Calculated properties

When ordered GaTe$_{0.5}$Se$_{0.5}$ (#160) is calculated with HSE06@PBE, the calculated VBM–CBM gap is 0.74 eV. Measurements on GaTe0.5Se0.5 (alloy, monoclinic, C2/m) find a band gap of 1.8 eV (nanostructure, photoluminescence). When LiLa4CuO8 (Cmmm) (+1.6% uniaxial strain along [100]) is calculated with LDA, the lattice parameter a is 5.260 Å, the b is 12.95 Å, the unit-cell parameter c is 5.142 Å, the crystallographic density D$_{x}$ is 7.152 g/cm^3, the average nearest-neighbour interatomic distance is 2.104 Å and the shortest center-to-vertex distance in the Cu coordination polyhedron is 1.799 Å. Measurements on LiLa4CuO8 (Cmmm) find a = 5.251, b = 13.154, c = 5.252 Å (diffraction, on the paper's own axes). When Cs$_{2}$FBr (#166) is calculated with PET-MAD-S 1.6+D3(BJ) (machine-learned potential), the V/N is 35.3 Å³ per atom. We ran PBE on Mg$_{2}$C$_{2}$O$_{3}$Te$_{3}$ (#5) and found that its formation energy is -0.75 eV atom⁻¹. When HfTi$_{2}$BaO$_{6}$ (#123) (at a pressure of 8 GPa) is calculated with MACE-MPA-0 (machine-learned potential), the V/N is 11.7 Å³ per atom. When ruthenium disulfide (#205) (in the RuSe$_{2}$ lattice) is calculated with r2SCAN, the wavenumber of the lowest-lying optical phonon at the Brillouin zone centre (negative if imaginary) is 116.7 cm^-1. When AlIn$_{2}$N$_{3}$ (#156) (+1% equibiaxial strain in (10$\bar{1}$0)) is calculated with HSE06@PBE, the calculated VBM–CBM gap is 1.03 eV. We ran r²SCAN+rVV10 on SbB5N6 (P-6m2) and found that its DOS near E$_{F}$ (about ±0.4 eV) is 0.148 states/eV per atom. When MgZnO2 (P3m1) (-2% uniaxial strain along [0001]) is calculated with SevenNet-l3i5 (machine-learned potential), the wavenumber of the lowest-lying optical phonon at the Brillouin zone centre (negative if imaginary) is 133.0 cm^-1. When a nanosheet of indium monotelluride (in the InSe lattice) is calculated with HSEsol, the VBM depth below vacuum is 5.25 eV. We ran PET-MAD-S 1.6 (machine-learned potential) on Cd5S3SeTe (Imm2) (at 6 GPa) and found that its V/N is 25.3 Å³ per atom. We ran r2SCAN on TiAl$_{2}$BaO$_{6}$ (#123) and found that its electron effective mass m* is 1.04 m0.